F4KRb in Cmmm by r2SCAN (remark: doubtful: the cell and its end members may not have kept one structure) -> mixing energy relative to RbF2 and KF2 in the I4/mmm structure 8.246 meV per atom
rhombohedral aluminum carbide in R-3m by PBEsol (remark: without LO-TO splitting) -> highest phonon wavenumber at q = 0 (without LO–TO splitting) 858 cm^-1; vs observed: highest zone-centre phonon = 864.4 cm⁻¹ (powder, Raman)
MgSrZn in P4/nmm by HSE06 -> calculated energy gap 0.00 eV
GaHPRb in P6_3mc by PET-OMAD-S+D3(BJ) (machine-learned potential) -> isotropic shear modulus μ (Hill approximation) 27.31 GPa, VRH Young's modulus 67.31 GPa, C11 87.45 GPa, C12 36.12 GPa, C13 21.93 GPa, C33 56.45 GPa